monoclinic CuNbO2S (Cc, No. 9) was studied in GGA-PBEsol (remark: doubtful: the gap is so narrow that the bands may be inverted), where its mean electron mass equals 1.01 m_e.
Within GGA-PBE, tetragonal CoFeLa2Si2 (P-4m2, No. 115) (remark: doubtful: the average over energy may be far from the value at the Fermi level itself, and can even change the other way) is found to have a density of states within about 0.2 eV of the Fermi level of 0.490 states/eV per atom.
Within GGA-PBEsol, hexagonal BiFe3GaY (P-6m2, No. 187) (remark: not the ground state) is found to have a volume of 17.0 Å³/atom.
monoclinic Al3As2GaP2 (Pm, No. 6) (+1% biaxial strain in the (001) plane) was studied in PET-OMat-S (machine-learned potential), where its energy relative to the unstrained cell equals 2.106 meV/atom and its mean in-plane stress, positive in tension equals 1.510 GPa.
hexagonal ReS4Se4Ti3 (P-6m2, No. 187) was studied in PBE+D3(BJ), where its density equals 5.527 g/cm³, its mean distance to the nearest neighbour equals 2.465 Å, its lattice constant a equals 3.346 Å, its lattice constant c equals 23.98 Å and its mean distance from the Ti site to its 6 nearest neighbours equals 2.503 Å.
Within MS2, orthorhombic Nb3O8Zr (Cmmm, No. 65) (remark: doubtful) is found to have a density of states within about 0.4 eV of the Fermi level of 0.841 states/eV per atom.
Within GGA-PBEsol, orthorhombic O6Pb2SnTi (Pmm2, No. 25) is found to have a hole mass (harmonic mean over directions) of 0.556 m_e.
Within PET-OMAD-S (machine-learned potential), Cd4SeTe3 (P3m1) (-1% biaxial strain in the (0001) plane) is found to have a volume of 32.3 Å³/atom.
Within GGA-PBE, InGa2As3 (P3m1) (remark: doubtful: it includes the strain energy of another functional's geometry) is found to have an energy of formation of -0.27 eV/atom.
Within vdW-DF-C09, rhombohedral AlBi2O6Ru (R-3, No. 148) (remark: doubtful: it includes the strain energy of another functional's geometry) is found to have an energy of formation of -1.72 eV/atom.
ZrGeO4 (Cmmm) was studied in SevenNet-0 (machine-learned potential), where its volume equals 11.5 Å³/atom. As measured, ZrGeO4 (I41/a) has a volume of 10.41 Å³/atom (diffraction).
monoclinic AlAs6B5 (Pm, No. 6) (+3% biaxial strain in the (100) plane, other dimensions held) was studied in rev-vdW-DF2, where its theoretical smallest direct gap equals 0.802 eV.
Within PET-MAD-S 1.6 (machine-learned potential), B2 CoGa (-4.5% biaxial strain in the (001) plane) is found to have an energy relative to the unstrained cell of 23.70 meV/atom and a mean in-plane stress, positive in tension of -6.174 GPa.
tetragonal KLaSe6Zr2 (P4/mmm, No. 123) was studied in PET-OMat-S (machine-learned potential), where its volume equals 28.7 Å³/atom.
hexagonal Co3Ge2SiTi3 (P-62m, No. 189) was studied in PET-OMat-S (machine-learned potential), where its lowest optical phonon at the zone centre (negative if imaginary) equals 41.30 cm⁻¹.
Within GGA-PBEsol, tetragonal PbTe2Zn (P-4m2, No. 115) (on the lattice of CdZnTe2) (remark: without LO-TO splitting) is found to have a top optical phonon of 225 cm-1.